{"formula": "CSi2", "sg": "Imma", "xc": "DFT (PBE)", "volume [Å³ per atom]": 12.5}
{"formula": "ordered Hf0.6Zr0.4C", "sg": "R-3m, No. 166", "xc": "DFT-LDA", "density of states within about 0.4 eV of the Fermi level [states/eV per atom]": 0.157}
{"formula": "CuIn2IrSn2", "sg": "R-3m, No. 166", "xc": "DFT-LDA", "volume [Å³ per atom]": 20.8}
{"formula": "CoPtGeSi", "sg": "P21", "xc": "DFT (PBE)", "lattice constant a [Å]": 4.891, "lattice constant b [Å]": 4.598, "lattice constant c [Å]": 5.008, "density [g/cm³]": 10.62, "mean distance to the nearest neighbour [Å]": 2.400, "β of the conventional cell [°]": 99.85}
{"formula": "AgAl3", "sg": "C2/m, No. 12", "case": "(100) facet, 4.8 Å thick film", "xc": "PBE+D3(BJ)", "work function [eV]": 4.29}
{"formula": "Co2Fe3Ti", "sg": "Cmmm, No. 65", "xc": "DFT (PBEsol)", "remark": "doubtful", "net moment [μB per atom]": 1.54}
{"formula": "FeNiPt", "sg": "P3m1, No. 156", "case": "(11-20) facet, 6.6 Å thick film", "xc": "DFT (PBEsol)", "density of states within about 0.2 eV of the Fermi level [states/eV per atom]": 0.984, "spin polarisation near the Fermi level [%]": -43.95, "largest spin moment on one atom [μB]": 3.022}
{"formula": "Fe2Ni", "sg": "I4/mmm, No. 139", "case": "chromium-on-iron substitution (CrFe), 5.56% Cr doping, -2% biaxial strain in the (001) plane", "xc": "DFT (PBE)", "remark": "doubtful", "density of states within about 0.4 eV of the Fermi level [states/eV per atom]": 0.863, "spin polarisation near the Fermi level [%]": -17.76, "net spin moment of the cell [μB]": 43.47, "largest spin moment on one atom [μB]": 2.470}
{"formula": "ordered Hf0.5Zr0.5TaNbVC4", "sg": "R3m, No. 160", "xc": "DFT (PBEsol)", "density [g/cm³]": 9.785, "mean distance to the nearest neighbour [Å]": 2.189, "lattice constant a [Å]": 3.130, "lattice constant c [Å]": 60.92, "mean distance from Zr to its 6 nearest neighbours [Å]": 2.285, "mean distance from Hf to its 6 nearest neighbours [Å]": 2.262}
{"formula": "layered LiO2Ti", "xc": "r2SCAN meta-GGA", "density of states within about 0.2 eV of the Fermi level [states/eV per atom]": 0.424, "mean Fermi velocity [10⁵ m/s]": 3.615}
{"formula": "6R-tantalum disulfide", "case": "bromine-on-sulfur substitution (BrS) (site 4 of 4), substituted fraction x = 1/16", "xc": "optB88-vdW", "remark": "doubtful: it includes the strain energy of another functional's geometry", "substitution energy [eV]": -0.04}
{"formula": "Pb4SnSe4Te", "sg": "Cm", "case": "neutral Sn-on-Se antisite (site 4 of 4), 30-atom cell, from the pure elements", "xc": "DFT (PBE)", "remark": "doubtful: it includes the strain energy of another functional's geometry", "defect formation energy [eV]": 2.28}
{"formula": "CaGa2GeTe", "sg": "P63mc, No. 186", "xc": "PET-MAD-S 1.6 (machine-learned potential)", "shear modulus (Hill average) [GPa]": 28.69, "Young's modulus (Hill average) [GPa]": 71.32, "elastic constant C11 [GPa]": 92.09, "elastic constant C12 [GPa]": 26.25, "elastic constant C13 [GPa]": 25.36, "elastic constant C33 [GPa]": 79.21}
{"formula": "ordered Ta0.5Nb0.5Al3", "sg": "P4/mmm, No. 123", "case": "tungsten-on-niobium substitution (WNb), substituted fraction x = 1/4", "xc": "revPBE", "remark": "doubtful: it includes the strain energy of another functional's geometry", "substitution energy [eV]": 1.27}
{"formula": "ordered LiBr0.25Cl0.75", "sg": "Pm-3m, No. 221", "xc": "DFT (PBEsol)", "static permittivity": 14.3}
{"formula": "alpha-germanium selenide", "sg": "Pnma, No. 62", "case": "2D slab, 1 monolayer", "xc": "rev-vdW-DF2", "electron affinity [eV]": 3.54, "measured": "GeSe (Pnma): electron affinity 4.27 eV (ionisation energy less the band gap)"}
{"formula": "CuInSe2", "sg": "Pmn21", "case": "(100) surface, 8.3 Å film", "xc": "DFT (PBE)", "ionization potential [eV]": 4.93, "measured": "CuInSe2 (I-42d): ionisation energy 5.65 eV (single crystal, (011) face, photoelectron spectroscopy)"}
{"formula": "γ-HMnO2", "case": "fluorine-on-oxygen substitution (FO) (3-fold site), substituted fraction x = 1/16", "xc": "DFT (PBEsol)", "substitution energy [eV]": 0.13}
{"formula": "InGaPSb", "sg": "R3m", "case": "(11-20) surface, 6.3 Å film", "xc": "DFT (PBEsol)", "electron affinity [eV]": 4.82}
{"formula": "cubic strontium chloride", "case": "(110) facet, 17.1 Å thick film", "xc": "HSE06@PBE", "electron affinity [eV]": 1.29}
{"formula": "Zn3CdCl8", "sg": "R-3m", "case": "sheet, 2 layers", "xc": "rev-vdW-DF2", "calculated smallest direct gap [eV]": 4.003}
{"formula": "ordered W0.5Mo0.5S0.5Te1.5", "sg": "P3m1, No. 156", "case": "indium-on-molybdenum substitution (InMo), substituted fraction x = 1/4", "xc": "DFT (PBE)", "remark": "doubtful: the moment doesn't fit the electron count, so bands are partly filled on this k-mesh", "net spin moment of the cell [μB]": 0.778, "largest spin moment on one atom [μB]": 0.158}
{"formula": "MoSeTe", "sg": "R3m, No. 160", "xc": "DFT-LDA", "volume [Å³ per atom]": 22.1}
{"formula": "Cu3Au-type Pt3V", "case": "(111) facet, 4.5 Å thick film", "xc": "r2SCAN meta-GGA", "remark": "doubtful", "work function [eV]": 5.40}
{"formula": "Nb3Si6Ti7", "sg": "P-62m, No. 189", "case": "tantalum-on-titanium substitution (TaTi) (8-fold site), Ta doping level: 14.3%", "xc": "LDA (VWN)", "density of states within about 0.4 eV of the Fermi level [states/eV per atom]": 0.841}
{"formula": "ordered Ta0.5Nb0.5C", "sg": "R-3m, No. 166", "case": "neutral interstitial oxygen (O_i), 32-atom supercell, elemental reference states", "xc": "DFT (PBE)", "defect formation energy [eV]": 1.98}
{"formula": "GaInO3", "sg": "R3c, No. 161", "xc": "r2SCAN+D3(BJ)", "hole mass (harmonic mean over directions) [m_e]": 1.526, "energy of mixing from In2O3 and Ga2O3 in the R-3c structure [meV/atom]": 19.36}
{"formula": "fluorite-type platinum dialuminide", "case": "(110) facet, 12.6 Å thick film", "xc": "DFT (PBE)", "work function [eV]": 4.49}
{"formula": "Hf3NZn", "sg": "Cmcm, No. 63", "case": "oxygen-on-nitrogen substitution (ON), substituted fraction x = 1/6", "xc": "r2SCAN+rVV10", "substitution energy [eV]": -1.32}
{"formula": "potassium aurate", "sg": "P21/c, No. 14", "xc": "DFT (PBEsol)", "bulk modulus [GPa]": 62}
{"formula": "Hf3NbS8", "sg": "P2/m", "xc": "PBE+D3(BJ)", "lattice constant a [Å]": 6.116, "lattice constant b [Å]": 3.520, "lattice constant c [Å]": 11.49}
{"formula": "Cd2HgSSe2", "sg": "Imm2", "case": "(100) surface, 6.4 Å film", "xc": "PBE+D3", "electron affinity [eV]": 4.31}